Simulation summary

Q: What does hybrid DFT (HSE06) give for ZnGePAs in R3m (P = 2 GPa)?
A: The DOS within ~0.2 eV of EF is 0.011 states/eV per atom.

Q: What does hybrid DFT (HSE06) give for Th2NBiO in P3m1?
A: The DOS within ~0.2 eV of EF is 0.080 states/eV per atom.

Q: What does hybrid DFT (HSE06) give for Hf4GeSi in I422?
A: The DOS within ~0.2 eV of EF is 0.349 states/eV per atom.

Q: What does HSEsol+SOC give for WSn2 in I4/mcm?
A: The DOS within ~0.2 eV of EF is 0.273 states/eV per atom.

Task: estimate the DFT-LDA result for TiV3C2 in P3m1 (on the lattice of TiTa3C2).
Answer: DOS within ~0.2 eV of EF 1.151 states/eV per atom and maximum local spin moment 0.000 Bohr magnetons

Task: estimate the MS-PBEl result for Ba2CaNbO6 in C2/m (-1.5% uniaxial strain along [100]).
Answer: DOS within ~0.2 eV of EF 0.914 states/eV per atom

Task: estimate the LAK result for La7Zn in Fm-3m (remark: doubtful).
Answer: DOS within ~0.2 eV of EF 1.031 states/eV per atom

Q: What does LAK give for CoAuSn in I4/mmm?
A: The DOS within ~0.2 eV of EF is 0.595 states/eV per atom.

Q: What does DFT (PBEsol) give for BaOs2O6 in P-31m?
A: The DOS within ~0.2 eV of EF is 0.528 states/eV per atom, the Voigt–Reuss–Hill shear modulus is 30.73 GPa, the Hill-averaged Young's modulus is 83.49 GPa, the C11 is 198.1 GPa, the C12 is 138.6 GPa and the C13 is 61.52 GPa.

Q: What does DFT (r2SCAN) give for ZnPd2Cu in Fm-3m?
A: The DOS within ~0.2 eV of EF is 0.162 states/eV per atom and the ⟨vF⟩ is 10.16 10⁵ m/s.

Q: What does HSE12s give for Zn4RhNi in I4/mmm?
A: The DOS within ~0.2 eV of EF is 0.330 states/eV per atom.

Q: What does DFT (PBEsol) give for Zr2VMoGa2 in P-4m2?
A: The DOS within ~0.2 eV of EF is 0.662 states/eV per atom, the Voigt–Reuss–Hill shear modulus is 61.98 GPa, the Hill-averaged Young's modulus is 164.2 GPa, the C11 is 196.3 GPa, the C12 is 174.7 GPa and the C13 is 93.25 GPa.

Task: estimate the OFR2 result for WC-type ZrTe (-1.5% axial strain in the [11-20] direction).
Answer: DOS within ~0.2 eV of EF 0.145 states/eV per atom, total energy per atom referenced to zero strain 1.647 meV atom⁻¹ and axial stress under uniaxial loading (tensile positive) -1.562 GPa

Task: estimate the r2SCAN+D3(BJ) result for Ta3Nb4 in I4/mmm (biaxially strained by +1.5% in the (110) plane).
Answer: DOS within ~0.2 eV of EF 1.409 states/eV per atom, total energy per atom referenced to zero strain 4.009 meV atom⁻¹ and ⟨σ∥⟩ (tension positive) 2.391 GPa

Task: estimate the AM05 result for LiAg2Ge in Fm-3m.
Answer: DOS within ~0.2 eV of EF 0.242 states/eV per atom and ⟨vF⟩ 10.48 10⁵ m/s

Q: What does DFT (r2SCAN) give for PtNi in R-3m (biaxially strained by -1% in the (11-20) plane)?
A: The DOS within ~0.2 eV of EF is 0.631 states/eV per atom, the ⟨vF⟩ is 5.370 10⁵ m/s, the spin polarization near the Fermi level is -44.89 %, the maximum local spin moment is 0.973 Bohr magnetons, the total energy per atom referenced to zero strain is 3.420 meV atom⁻¹ and the ⟨σ∥⟩ (tension positive) is -4.077 GPa.
Measurements on unstrained Ni0.5Pt0.5 (alloy, Fm-3m) find an ordered moment of 0.28 μB (for Ni, magnetic diffuse neutron scattering).

Task: estimate the DFT (r2SCAN) result for AuIn2 in Fm-3m (-0.8% axial strain in the [111] direction).
Answer: DOS within ~0.2 eV of EF 0.330 states/eV per atom, ⟨vF⟩ 12.12 10⁵ m/s, total energy per atom referenced to zero strain 0.075 meV atom⁻¹ and axial stress under uniaxial loading (tensile positive) -0.309 GPa

Task: estimate the DFT (PBEsol) result for Ca3CoC4 in C2/m (+1% biaxial strain in the (100) plane, other dimensions held).
Answer: DOS within ~0.2 eV of EF 0.307 states/eV per atom, total energy per atom referenced to zero strain 1.434 meV atom⁻¹ and ⟨σ∥⟩ (tension positive) 1.482 GPa

Task: estimate the DFT (PBEsol) result for RhIr2 in P-3m1.
Answer: DOS within ~0.2 eV of EF 0.974 states/eV per atom, ⟨vF⟩ 6.347 10⁵ m/s, ħω_p (directional average) 9.615 eV, basal-plane Drude plasma energy ħω_p 9.844 eV, c-axis unscreened plasma energy 9.138 eV and directionally averaged resistivity–mean free path product 4.013 10⁻¹⁶ Ω m²

Task: estimate the HSEsol+SOC result for PtPdGeSi in Pmn21.
Answer: DOS within ~0.2 eV of EF 0.228 states/eV per atom

Task: estimate the TASK result for TiWSe2Te2 in P-6m2 (on the lattice of NbWSe2Te2).
Answer: DOS within ~0.2 eV of EF 0.228 states/eV per atom

Task: estimate the DFT-LDA result for RhIr in P-3m1.
Answer: DOS within ~0.2 eV of EF 1.348 states/eV per atom and ⟨vF⟩ 4.494 10⁵ m/s

Task: estimate the TASK result for rock-salt VC in Fm-3m (sheared by +2.25% between the [110] and [001] axes).
Answer: DOS within ~0.2 eV of EF 0.503 states/eV per atom and ⟨vF⟩ 5.201 10⁵ m/s

Q: What does DFT (PBEsol) give for Zr2AgSi in P4/mmm (lattice fixed to that of Zr2AgAl)?
A: The DOS within ~0.2 eV of EF is 0.769 states/eV per atom, the ⟨vF⟩ is 3.770 10⁵ m/s, the ħω_p (directional average) is 4.467 eV, the basal-plane Drude plasma energy ħω_p is 5.099 eV, the directionally averaged resistivity–mean free path product is 11.41 10⁻¹⁶ Ω m² and the product of resistivity and electron mean free path in the ab plane is 8.808 10⁻¹⁶ Ω m².